[r2SCAN] AlB2-type ScB2, +0.8% biaxial strain in the (10-10) plane: volume = 10.2 Å³ per atom [experiment: unstrained ScB2 (P6/mmm): volume = 10.08 Å³/atom (diffraction)]
[PET-OMat-S (machine-learned potential)] ordered Si0.5Ge0.5 in Pmma, -0.5% biaxial strain in the (001) plane: volume = 21.8 Å³ per atom
[PET-OMat-S+D3(BJ) (machine-learned potential)] wurtzite SiC, -1.5% biaxial strain in the (10-10) plane: volume = 10.0 Å³ per atom [experiment: unstrained SiC (P63mc): volume = 10.34 Å³/atom (diffraction)]
[LDA] Al3Pt2 in P-3m1: volume = 15.5 Å³ per atom